Computed values

tolovkite (IrSbS) in P213 was studied in G0W0 from r2SCAN (with r2SCAN's spin-orbit coupling added), where its minimum vertical band gap from one-shot GW with spin-orbit coupling equals 2.07 eV and its theoretical energy difference between the lowest direct and fundamental quasiparticle gaps (G₀W₀ including spin–orbit coupling) equals 0.18 eV.
Within DFT-r2SCAN, Fe2VGe in Fm-3m is found to have a net magnetization of 0.00 μB/atom.
Within DFT-r2SCAN, Ce1 P2 Ru2 in I4/mmm is found to have a G-modulus of 101.5 GPa and a tensile modulus of 245 GPa.
Cu2 O5 S2 Sc2 Sr3 in I4/mmm was studied in r2SCAN+rVV10, where its G-modulus equals 52 GPa and its tensile modulus equals 133 GPa.
Within DFT-PBE, Cu2 Mg1 O2 in P-3m1 is found to have a cell volume per atom of 10.4 Å³/atom.
Within DFT-HSE06, I7 Tl1 in Pbam is found to have a theoretical VBM–CBM gap of 1.35 eV.
Within DFT-r2SCAN, B1 Fe4 P1 in P-6 is found to have a net magnetization of 1.43 μB/atom.
Al2 Cs1 O4 Tl1 in C2 was studied in DFT-r2SCAN, where its cell volume per atom equals 16.6 Å³/atom.
Within r2SCANh, Ba1 Mg3 S4 in I-42m is found to have a formation enthalpy of -1.77 eV per atom.
Within PBE0, H1 Li1 Lu2 O4 in R3m is found to have a cell volume per atom of 11.4 Å³/atom.
B1 LaN was studied in DFT-PBE, where its cell volume per atom equals 18.7 Å³/atom. Experimentally, it has a volume of 18.62 Å³/atom (diffraction).
Fe1 Li3 N2 in Ibam was studied in r2SCAN+rVV10, where its theoretical VBM–CBM gap equals 1.73 eV.